| formula | space group | case | theory | remark | E_f [eV per atom] | observed |
|---|---|---|---|---|---|---|
| Sn2S3Se | #26 | two-dimensional crystal, 1 ML | PBE+D3(BJ) | - | -0.4 | - |
| Ga2AlIn9N12 | #157 | - | PET-OMat-S (machine-learned potential) | - | -0.1 | - |
| Sc2TaNbO8 | P1 | - | revPBE | doubtful: it includes the strain energy of another functional's geometry | -2.9 | - |
| BiSeI | Pnma | - | MACE-MPA-0 (machine-learned potential) | - | -0.5 | formation enthalpy = -103 kJ/mol (at 298 K, by electromotive force measurements) |
| Al2Ga2HgCdTe8 | #5 | - | DFT-LDA | doubtful: it includes the strain energy of another functional's geometry | -0.3 | - |
| Ca3AsPO8 | #160 | - | DFT (PBEsol) | - | -2.6 | - |
| hexagonal Pt2Si | - | - | DFT (PBEsol) | - | -0.7 | Pt2Si (I4/mmm): formation enthalpy = -213.4 kJ/mol |
| TiHfPbMgO6 | #160 | - | DFT (PBEsol) | doubtful: it includes the strain energy of another functional's geometry | -2.6 | - |
| PbSn2Si | #11 | - | r²SCAN+SOC | doubtful: it includes the strain energy of another functional's geometry | 0.2 | - |
| NiCoHfSi2 | #119 | - | DFT (PBEsol) | - | -0.8 | - |
| PdIrSi2 | #31 | - | DFT (PBE) | doubtful: it includes the strain energy of another functional's geometry | -0.6 | - |
| W2Sn2S4TeSe3 | #156 | - | rVV10 | - | -0.2 | - |